Computed values

At the rev-vdW-DF2 level, MgGeO2 [P4/nmm] shows an atomic volume of 15.4 A^3/atom. According to GGA-PBEsol, rhombohedral TaWC2 [#166] (-4.5% isotropic strain within the (10-10) plane) has an atomic volume of 10.0 A^3/atom. According to HSEsol, CaPbTi2O6 [Pmm2] has a calculated smallest direct gap of 4.307 eV. At the MACE-MPA-0 (machine-learned potential) level, orthorhombic scandium orthoniobate (ScNbO4) [#65] (-0.75% axial strain in the [100] direction) shows an atomic volume of 12.2 A^3/atom. According to PBEsol+SOC, an isolated sheet of niobium(IV) telluride (NbTe2) (biaxially strained in plane by -1.2%) has a workfunction of 5.01 eV. At the GGA-PBE level, tetragonal Fe2CoPd [#123] shows an atomic volume of 12.7 A^3/atom. At the PET-OMat-S (machine-learned potential) level, orthorhombic ordered Hf0.25Ti0.75O2 [#71] shows an atomic volume of 11.2 A^3/atom. At the rev-vdW-DF2 level, 2H-molybdenum(IV) telluride shows an electron effective mass of 0.49 m₀. According to GGA-PBEsol, an isolated sheet of boron nitride (BN) (biaxially strained in plane by -1%) has an ionization energy of 5.85 eV. According to HSE, trigonal ScIn2YN4 [#156] has a calculated smallest direct gap of 1.837 eV. At the HSE level, KNbO3 [Amm2] shows a calculated smallest direct gap of 4.324 eV. At the GGA-PBE level, orthorhombic bismuth orthoniobate (BiNbO4) [#31] shows a direction-averaged hole mass mh (harmonic mean) of 1.371 m₀. At the GGA-PBE level, orthorhombic AuCuSn2 [#58] shows an atomic volume of 21.7 A^3/atom. According to DFT-LDA, Ta2CSi [Pmm2] has a near-Fermi-level density of states (DOS, window half-width ≈ 0.2 eV) of 0.582 states/eV per atom and a mean Fermi speed of 3.130 10⁵ m/s. According to PBE+D3(BJ), trigonal Hf3SnS8 [#164] (+3% isotropic strain within the (0001) plane) has a direction-averaged hole mass mh (harmonic mean) of 0.674 m₀ and a ⟨σ∥⟩ (tension positive) of 4.459 GPa. According to RPBE, tetragonal BaAl4 [#139] (biaxially strained by +4.5% in the (001) plane, cell otherwise fixed) has a near-Fermi-level density of states (DOS, window half-width ≈ 0.2 eV) of 0.327 states/eV per atom, a strain energy of 29.98 meV/atom and a ⟨σ∥⟩ (tension positive) of 3.955 GPa. At the GGA-PBE level, Ta3Ti2C5 [C2/m] shows a calculated Eg of 0.00 eV. Experimentally, Sc2O3 (Ia-3) has a shear modulus of 90.5 GPa (on a polycrystal) and a Young's modulus of 229 GPa (powder, sonic resonance). At the MACE-MPA-0 (machine-learned potential) level, trigonal scandium sesquioxide (Sc2O3) [#164] shows a shear modulus (VRH average) of 42.97 GPa, a Young's modulus (Voigt–Reuss–Hill average) of 118.8 GPa, an elastic stiffness coefficient c11 of 298.6 GPa, an elastic stiffness coefficient c12 of 149.6 GPa, an elastic stiffness coefficient c13 of 117.9 GPa and an elastic stiffness coefficient c33 of 197.1 GPa. According to GGA-PBEsol, tetragonal Mg2SnSiN4 [#82] (-2% isotropic strain within the (001) plane) has an atomic volume of 12.0 A^3/atom. In experiments on Co (Fm-3m), the volume is 11.17 Å³/atom (diffraction). According to EAM (force field), beta-cobalt metal has an atomic volume of 11.2 A^3/atom. According to GGA-PBEsol, rhombohedral Ca2TiGeO6 [#146] (remark: doubtful: it includes the strain energy of another functional's geometry) has an E_f of -2.74 eV atom⁻¹. According to GGA-PBE, orthorhombic Cs2Sn2Br3I3 [#47] (biaxially strained by +1.5% in the (001) plane, cell otherwise fixed) has an average nearest-neighbor distance of 3.297 angstrom, a minimum first-shell distance around Cs of 4.246 angstrom and a distance from cesium to the furthest atom in its first coordination sphere of 4.545 angstrom. At the Vashishta (force field) level, 27R-carborundum [#160] (-1% isotropic strain within the (0001) plane) shows a strain energy of 2.994 meV/atom and a ⟨σ∥⟩ (tension positive) of -4.762 GPa. At the GGA-PBEsol level, an isolated sheet of GeBi2S2Te2 (uniaxial strain εyy = +0.8%, y in-plane and ⊥ shortest lattice vector) (remark: doubtful) shows an E_vac − E_CBM of 4.87 eV. At the GGA-PBEsol level, tetragonal Zr2N [#136] (-1.5% isotropic strain within the (001) plane) shows a near-Fermi-level density of states (DOS, window half-width ≈ 0.2 eV) of 0.519 states/eV per atom, a strain energy of 9.010 meV/atom and a ⟨σ∥⟩ (tension positive) of -6.022 GPa. Measurements on unstrained RbBr (Fm-3m) find a density of 3.3 g/cm³ (initial density of shock-compression sample). At the GGA-PBEsol level, rock-salt RbBr [Fm-3m] (-2% uniaxial strain along [001]) shows a calculated density of 3.451 g/cm^3, an average nearest-neighbor distance of 3.363 angstrom, a minimum first-shell distance around Rb of 3.363 angstrom, a distance from rubidium to the furthest atom in its first coordination sphere of 3.440 angstrom and a mean strain normal to the load axis of 0.232 %. At the GGA-PBE level, monoclinic SnZnO2 [#11] (remark: doubtful: it includes the strain energy of another functional's geometry) shows an E_f of -1.18 eV atom⁻¹. In experiments on unstrained SiO2 (C2221), the volume is 15.08 Å³/atom (diffraction). At the BKS (force field) level, orthorhombic tridymite (silicon(IV) oxide) [#20] (-0.8% axial strain in the [100] direction) shows an atomic volume of 14.7 A^3/atom. At the MACE-MPA-0 (machine-learned potential) level, chalcopyrite CGSe (+1.2% isotropic strain within the (001) plane) shows a strain energy of 1.374 meV/atom and a ⟨σ∥⟩ (tension positive) of 0.799 GPa. According to GGA-PBE, trigonal aluminium antimonate (AlSbO4) [#152] has an atomic volume of 16.4 A^3/atom. According to GGA-PBEsol, cubic VCoSi [#216] has an electron effective mass of 0.34 m₀. According to GGA-PBEsol, orthorhombic Cs2CdSnBr5Cl [#38] has a calculated density of 4.436 g/cm^3, an average nearest-neighbor distance of 2.951 angstrom, a lattice parameter along the a axis of 5.691 angstrom, a unit-cell edge length b of 11.22 angstrom, a lattice constant c of 10.93 angstrom and an average distance from the Cd site to its 6 nearest neighbors of 2.741 angstrom.